First-principles data

crystal, space group, case, observed, functional, remark, average volume per atom [A^3/atom]
CdZn5S5Se, P3m1, -, -, DFT-PBE, -, 21.6
V2WTiO8, Pm, -, -, MACE-MPA-0 (machine-learned potential), -, 11.2
Fe9PtSn2, Cmmm, uniaxial strain ∥ [100]: +2.4%, -, DFT-PBEsol, -, 13.0
Al5InN6, P31m, -, -, PET-OMAD-S (machine-learned potential), -, 11.2
ZrTiN2, P4/mmm, at 3 GPa, -, PET-OMAD-S (machine-learned potential), -, 10.5
CuAl5, P-3m1, -, -, MACE-MPA-0 (machine-learned potential), -, 15.6
rhombohedral NaNbO3, R3c, uniaxial strain ∥ [0001]: +0.75%, "unstrained NaNbO3 (R3c): volume 11.93 Å³/atom (84 K, diffraction)", vdW-DF2, -, 12.9
WMo3Te8, Pm, ε_biax = +1% in the (001) plane, -, PBE+D3(BJ), -, 24.4
MnCoNi4O8, F-43m, -, -, PBE+U, -, 10.4
perovskite KCoF3, -, -, volume 13.49 Å³/atom (diffraction), DFT-PBE, not the ground state, 13.8
TiTaAl2, Amm2, ε_biax = -1% in the (010) plane, -, DFT-PBEsol, -, 15.8
SnZnO2, Pm, at 16 GPa, -, r2SCAN+D3(BJ), -, 12.3
Mg14SnSb, Amm2, -1.6% biaxial strain in the (001) plane, -, DFT-PBEsol, -, 22.3
SrBiO2I, Cmcm, ε_biax = +1% in the (010) plane, unstrained SrBiO2I (Cmcm): volume 22.80 Å³/atom (diffraction), DFT-PBEsol, -, 22.8
K2AgGaH6, Fm-3m, -, -, DFT-PBEsol, -, 11.6
TaVN2, P-6, -, -, DFT-PBEsol, -, 10.3
ScAg3C, Pm-3m, -, -, SCAN, -, 16.1
W2SeO9, P4/mmm, at 3 GPa, -, DFT-PBE, -, 13.5
ZrN, P6_3/mmc, -, ZrN (Fm-3m): volume 11.99 Å³/atom (diffraction), DFT-PBE, -, 14.2
Co2PdSi6, Immm, -, -, DFT-PBE, -, 13.9
AgLaNb2O7, I-4m2, at 5 GPa, AgLaNb2O7 (I41/acd) at ambient pressure: volume 14.63 Å³/atom (diffraction), DFT-PBEsol, -, 13.8
MgCdIn4Te8, F-43m, -, -, DFT-PBE, -, 34.3
HAuO2, Pnma, at 10 GPa, -, DFT-r2SCAN, -, 9.9
C40 NbSi2, P6_422, ε_biax = -1.2% in the (0001) plane, unstrained NbSi2 (P6222): volume 14.60 Å³/atom (diffraction), MACE-MPA-0 (machine-learned potential), -, 14.4
HfTiB4, P6/mmm, -, -, DFT-r2SCAN, -, 9.2
Ti5CN4, Immm, -0.8% uniaxial strain along [001], -, DFT-PBE, -, 9.7
rock-salt ZnTe, Fm-3m, -, ZnTe (F-43m): volume 28.22 Å³/atom (diffraction), DFT-r2SCAN, -, 23.6
Mg2ZnO3, Immm, -, -, DFT-PBEsol, -, 9.6
InGa3N4, P3m1, -3% uniaxial strain along [0001], -, PBE+D4, -, 12.2
10H-ZnS, -, -, "volume 19.76 Å³/atom (10-layer polytype, diffraction)", DFT (LDA), -, 19.0
CoMoSi4, Cmme, -, -, MACE-MPA-0 (machine-learned potential), -, 12.7
NaCl-type CsF, -, -, volume 27.11 Å³/atom (diffraction), DFT (LDA), -, 24.7